Computed values

Within r²SCAN+rVV10, BiOF (Pnma, #62) is found to have a volume of 16 Å³ per atom. As measured, BiOF (P4/nmm) has a volume of 14.66 Å³/atom (diffraction).

MgLiF3 (R3c, #161) was studied in r²SCAN, of the electrons alone, at long wavelengths, where its refractive index equals 1.398 and its birefringence equals 0.001.

Within a fit to the RPA's screening (on r²SCAN's bands), LiInS2 (Pna21) is found to have an inverse range of the screening of 1.19 Å⁻¹.

Within hybrid DFT (HSE06), CsTlH (R-3m) is found to have a volume of 33 Å³ per atom.

Within DFT (r2SCAN), GaCa2GeN (P21/m, #11) is found to have an electronic permittivity of 11.41, a lowest optical vibration at Γ of 70 cm⁻¹ and a highest vibration at Γ, with the longitudinal shift of 697 cm⁻¹.

Within r²SCAN+rVV10, AlLiP2S6 (P-31c, #163) is found to have a highest vibration at Γ, without the longitudinal shift of 583 cm⁻¹, a strongest Raman line between 120 and 400 cm⁻¹ of 390 cm⁻¹, a scattering efficiency of the strongest Raman line between 120 and 400 cm⁻¹ of 1750.6 10⁻⁹ per cm and steradian, a scattering efficiency of all the Raman lines between 120 and 400 cm⁻¹, longitudinal ones aside of 3510.8 10⁻⁹ per cm and steradian and a share of the strongest Raman line between 120 and 400 cm⁻¹ in the spectrum's area of 47 %.

Y2ScSi2 (P4/mbm) was studied in r²SCAN+rVV10, where its largest atomic moment equals 0.17 μB, its magnetisation equals 0.06 T, its size of the spin polarisation at Fermi level equals 13 % and its lead of parallel spins over the best other order equals 15 meV per magnetic atom.

Within hybrid DFT (HSE06), NbNaS2 (R3m, #160) is found to have a calculated least direct gap of 1.80 eV.

KMgSb (P4/nmm) was studied in DD-r²SCANH with spin-orbit coupling, where its excess of the least direct gap over the band gap by DD-r2SCANH equals 0.00 eV.

SnAs2Te3I2 (R-3m) was studied in r²SCAN+rVV10, where its net magnetic moment equals 0.0 μB per atom.

BeSO4 (P-43n, #218) was studied in r²SCAN+rVV10, where its bulk modulus equals 28 GPa, its shear modulus equals 29 GPa and its Young's modulus equals 65 GPa.

Sc2(CN2)3 (P63/mcm) (gap: HSE06, wavelength: 589, thickness: 500) was studied in r²SCAN with independent particles and HSE06's gap, at 589 nm, where its refractive index at 589 nm, if that lies below the direct gap equals 2.12 and its birefringence at 589 nm, if that lies below the direct gap equals 0.948.

Within HSE06 with spin-orbit coupling, CsGeI2Br (Cm, #8) is found to have a Rashba coefficient of the valence edge in HSE06 of 0.24 eV Å, an overall share of the conduction edge's spins on one axis in HSE06 of 90 %, an excess of the least direct gap over the band gap with spin-orbit coupling in HSE06 of 0.00 eV, an overall share of the valence edge's spins on one axis in HSE06 of 58 % and a valley splitting of the valence edge in HSE06 of 0.000 meV.

monoclinic SnCsCl3 (P21/c, #14) was studied in r²SCAN+rVV10, where its density equals 3.59 g/cm³, its energy above competing phases equals -15 meV/atom and its cohesive energy equals 3.36 eV/atom. In the lab, it shows a density of 3.46 g/cm³ (monoclinic, single crystal, X-ray density).

Within DFT (r2SCAN), Al2TlKTe4 (I-4, #82) is found to have a formation energy of -0.7 eV per atom.

Within DFT (r2SCAN), RaAg2Tl (C2/m) is found to have a volume of 31 Å³ per atom.